{"formula": "CuAu-ordered GaAlAs2", "sg": "P-4m2, No. 115", "xc": "DFT-PBE", "volume [Å³ per atom]": 24}
{"formula": "(100)-oriented cubic germanium(II) telluride surface", "case": "slab thickness = 18.0 Å", "xc": "DFT-PBE", "remark": "doubtful: the cells may differ in a second way, such as a distortion that only some of them made, so their differences needn't come from the stated change", "electron affinity [eV]": 3.8, "experiment": "GeTe (R3m): electron affinity = 4.2 eV (2e+20 carriers per cm³, from Al-Al2O3-GeTe junction, tunnelling)"}
{"formula": "ZrTiO4", "sg": "P21", "xc": "DFT-PBEsol", "theoretical smallest direct gap [eV]": 2.621, "experiment": "ZrTiO4 (alloy, Pbcn): band gap = 3.65 eV (diffuse reflectance at room temperature)"}
{"formula": "La2SbBi", "sg": "R-3m, No. 166", "xc": "DFT-PBE", "theoretical band gap [eV]": 0.0}
{"formula": "beta-FeB", "sg": "Pnma", "xc": "DFT-PBEsol", "lattice constant a [Å]": 5.354, "lattice constant b [Å]": 2.940, "lattice constant c [Å]": 3.969, "density [g/cm³]": 7.086, "mean distance to the nearest neighbour [Å]": 1.958, "shortest distance between two atoms [Å]": 1.791, "experiment": "a = 5.505 Å (powder XRD, on the paper's own axes), density = 6.75 g/cm³"}
{"formula": "(11-20)-oriented Zn2CaAs2 surface", "sg": "P-3m1, No. 164", "case": "slab thickness = 6.3 Å", "xc": "DFT-PBE", "theoretical band gap [eV]": 0.6}
{"formula": "Li2NaPS4", "sg": "I-4, No. 82", "xc": "HSE06@PBE", "theoretical widest gap near the Fermi level [eV]": 3.554, "theoretical gap between filled and empty levels [eV]": 3.554}
{"formula": "BiSc3O4Se2", "sg": "Amm2, No. 38", "xc": "DFT-PBEsol", "hole mass (harmonic mean over directions) [m_e]": 0.766, "highest zone-centre vibration of the computed cell [cm⁻¹]": 641.6}